Simulation summary

Q: What does HISS give for MnIn [P6/mmm]?
A: The softest optical mode frequency at q = 0 (negative if unstable) is 53.47 cm⁻¹.

Task: estimate the DFT (r2SCAN) result for ordered LiAl0.5Ga0.5S1.5Se0.5 [P1].
Answer: formation energy -1.30 eV per atom

Q: What does DFT (PBEsol) give for Ba4GeP [P4/mmm] (sheared by +5.4% between the [110] and [001] axes) (remark: without LO-TO splitting)?
A: The highest phonon wavenumber at q = 0 (without LO–TO splitting) is 191 cm⁻¹.

Q: What does r²SCAN+SOC give for ordered Hf1.5Zr0.5ZnN [Cm] (remark: doubtful: it includes the strain energy of another functional's geometry)?
A: The formation energy is -1.06 eV per atom.

Q: What does HSE12 give for CoCu [P63/mmc]?
A: The computed bandgap energy is 0.00 eV.

Task: estimate the DFT (LDA) result for ordered MgSn0.5Ge0.5As2 [I-4].
Answer: hole effective mass (harmonic mean over directions) 0.136 m_0 and ΔE_mix vs. I-42d MgGeAs2 and I-42d MgSnAs2 3.129 meV/atom

Q: What does DFT (LDA) give for NaRhS2 [P-3m1] (remark: doubtful: it includes the strain energy of another functional's geometry)?
A: The formation energy is -0.91 eV per atom.

Task: estimate the HISS result for NbVAu2 [P4/mmm].
Answer: computed bandgap energy 0.00 eV

Q: What does PET-OMat-S (machine-learned potential) give for ordered Sn0.6Ge0.4 [Imm2] (at p = 0.5 GPa)?
A: The softest optical mode frequency at q = 0 (negative if unstable) is 35.85 cm⁻¹.

Q: What does DFT (r2SCAN) give for Sc2SbS [R3m]?
A: The mean atomic volume is 21.9 Å³/atom.

Experimentally, GaN (P63mc) has a volume of 11.52 Å³/atom (diffraction).
Task: estimate the BEEF-vdW result for zinc-blende GaN [F-43m].
Answer: mean atomic volume 11.9 Å³/atom

Task: estimate the DFT (r2SCAN) result for K2Li2SeTe [P4mm] (+1.2% uniaxial strain along [110]).
Answer: avg. transverse strain εT -0.257 %

Task: estimate the HISS result for Cu2In [Fd-3m].
Answer: mean atomic volume 14.9 Å³/atom

Q: What does MACE-MPA-0 (machine-learned potential) give for PtAu2Cu4 [I4/mmm]?
A: The K0 is 129 GPa.

Q: What does PET-OMat-S (machine-learned potential) give for YZn3Ru2 [Cmmm] (in the YZn3Co2 lattice) (remark: without LO-TO splitting)?
A: The highest phonon wavenumber at q = 0 (without LO–TO splitting) is 326 cm⁻¹.

Task: estimate the SevenNet-l3i5 (machine-learned potential) result for BaIrF6 [R-3m] (+1.5% equibiaxial strain in (11-20)).
Answer: E_strained − E_unstrained 1.656 meV/atom and direction-averaged in-plane stress σip (positive for tension) 1.065 GPa